DFT results

We ran PBEsol on Ga2AlP3 (#8) and found that its harmonic mean of the directional hole effective masses is 0.246 m_0.
We ran HSE06 on tetragonal scheelite bismuth vanadate (-0.8% biaxial strain in the (001) plane) and found that its ε⊥ (normal to the (001) plane) is 0.901 %.
Measurements on unstrained ZnV2O6 (C2) find a volume of 11.07 Å³/atom (diffraction). We ran r2SCAN on brannerite-type ZnV2O6 (C2/m) (-1.5% biaxial strain in the (010) plane) and found that its V/N is 11 Å³ per atom.
When Au2CdGeS4 (#31) (-1.6% biaxial strain in the (100) plane) is calculated with PET-OMat-S (machine-learned potential), the V/N is 25 Å³ per atom.